Simulation summary

At the DFT (r2SCAN) level, a neutral H interstitial in RhSbO4 (space group I41md) (24-atom cell) shows a maximum host-atom displacement of 0.323 Å.
At the optB88-vdW level, neutral antisite Zn on the Au sublattice (next to 2 Ag, 3 Au and 7 Zn) in Au₅Ag₂Zn₅ (space group No. 12) (36-atom supercell) (remark: doubtful) shows a near-Fermi-level density of states (DOS, window half-width ≈ 0.4 eV) of 0.287 states/eV per atom.
According to DFT-PBEsol, a neutral Mg vacancy (14-fold site) in Mg3Pd4Al (space group I4/mmm) (32-atom cell, from the pure elements) has a formation energy E_f of 2.2 eV.
According to hybrid DFT (HSE06), Y₅IrZn₄ (space group No. 123) has a calculated band gap of 0.0 eV.
At the DFT-PBEsol level, a Sb dopant on a Te site (site 3 of 5) in a sheet of In₂Ga₄Te₅Se (substituted fraction x = 1/15) (remark: doubtful) shows a total spin magnetic moment of the cell of 0.500 Bohr magnetons and a largest local spin magnetic moment μ_spin of 0.121 Bohr magnetons.
According to DFT (r2SCAN), In₂GaTe₃ (110) (space group No. 139) (12.1 Å thick) has a surface energy σ of 0.2 J/m².
At the DFT-PBEsol level, a Zn dopant on a Ga site (site 2 of 3) in Ga₃Al₃AsSb₅ (space group No. 156) (substituted fraction x = 1/12) shows a calculated energy separation between the highest filled and lowest empty states of 0.000 eV.
According to vdW-DF-cx, Sc₂ZrIn (space group No. 139) (remark: doubtful: it includes the strain energy of another functional's geometry) has a formation energy from the elements of -0.3 eV per atom.
At the PET-OMAD-S (machine-learned potential) level, a neutral Sc vacancy in YSc2N (space group R-3m) (36-atom cell, from the pure elements) shows a formation energy E_f of 3.0 eV.
According to DFT (r2SCAN), a Ru dopant on a Ta site in monoclinic Ba₂BiTaO₆ (substituted fraction x = 1/4) has a calculated maximum gap around the Fermi energy of 0.991 eV and a calculated energy separation between the highest filled and lowest empty states of 0.991 eV. In the lab, Ba2BiTaO6 (R-3) shows a band gap of 3.2 eV (film, 40 nm, optical absorption).
According to r²SCAN+SOC, the (010) surface of Pd3AgTe (space group P21/m) (4.7 Å film) has a near-Fermi-level density of states (DOS, window half-width ≈ 0.2 eV) of 0.575 states/eV per atom.
According to hybrid DFT (HSE06), a Sn dopant on a Ga site (site 4 of 6) in Ga₆N₃As₂Sb (space group No. 8) (substituted fraction x = 1/18) has a near-Fermi-level density of states (DOS, window half-width ≈ 0.4 eV) of 0.034 states/eV per atom.
At the optPBE-vdW level, BaBi₂O₆ (space group No. 70) shows a calculated minimum direct band gap of 1.308 eV. In experiments on BaBi2O6 (P-31m), the band gap is 2.6 eV (powder, 295 K, diffuse reflectance).
According to rVV10, a two-dimensional crystal of SbSeCl (space group No. 11) (number of layers: 2) has an average distance from each atom to its closest neighbor of 2.814 Å, a vertical height h between the lowest and highest atoms of 9.513 Å and an average interlayer spacing of 6.087 Å.
At the DFT (r2SCAN) level, a neutral In vacancy in Sn2In3AuS8 (space group R3m) (28-atom cell, from the pure elements) shows a formation energy E_f of 2.3 eV.
At the vdW-DF3-opt2 level, LaIrAl₂ (112̄0) (space group No. 160) (8.7 Å thick) (remark: doubtful: it includes the strain energy of another functional's geometry) shows a surface energy σ of 1.4 J/m².